DFT results

Compound & Space group & System & Theory & Average volume per atom [Å³ per atom] & observed \\
\hline
GaCo₃Sc₂ & No. 166 & at 5 GPa & HSE03 & 13.4 & - \\
Ni2GeO4 & Fd-3m & - & hybrid DFT (HSE06) & 10.0 & - \\
Bi₄Se₃ & No. 166 & - & r2SCAN+D4 & 31.1 & - \\
HgPb₃S₂Se₂ & No. 160 & - & HISS & 26.7 & - \\
orthorhombic LaScO3 & Pnma & -0.8% biaxial strain in the (001) plane & DFT (r2SCAN) & 13.2 & unstrained LaScO3 (Pnma): volume 13.31 Å³/atom (diffraction) \\
CsRb2InBr3Cl & Pm & - & DFT (PBEsol) & 39.2 & - \\
Sr₂TeCl₂ & No. 164 & - & DFT (LDA) & 29.4 & - \\
Pb2SnSSe2 & P-3m1 & - & TM & 27.2 & - \\